{"formula": "spinel Ga2O4Zn", "observed": "Young's modulus 227 GPa (polycrystal)", "xc": "PBE0", "polycrystalline shear modulus G [GPa]": 89.1, "isotropic modulus of elasticity E [GPa]": 232, "Poisson coefficient ν in the isotropic approximation": 0.304, "single-crystal elastic constant C11 [GPa]": 273, "single-crystal elastic constant C12 [GPa]": 160, "single-crystal elastic constant C13 [GPa]": 160}
{"formula": "berthierite (FeS4Sb2)", "observed": "Debye temperature 247 K (orthorhombic berthierite, ceramic, calorimetric, heat capacity below 6 K)", "xc": "PBE+D3", "longitudinal sound velocity [km/s]": 4.50, "shear wave velocity [km/s]": 2.54, "Debye characteristic temperature [K]": 312}
{"formula": "GdPt", "sg": "Pnma", "xc": "r2SCAN+rVV10", "cohesive energy [eV/atom]": 6.46}
{"formula": "monoclinic F6K3Y", "sg": "P2_1/c, #14", "xc": "DFT (r2SCAN)", "remark": "the highest polar mode's", "frequency of the q = 0 transverse optical mode [cm⁻¹]": 414}